{"formula": "tetragonal Al2SeS2", "sg": "I4_1md, no. 109", "xc": "HSE", "theoretical bandgap [eV]": 3.81}
{"formula": "hexagonal Na2MgPb", "sg": "P6_3/mmc, no. 194", "experiment": "band gap 0 eV (metallic, no gap)", "xc": "HSE", "theoretical bandgap [eV]": 0.00}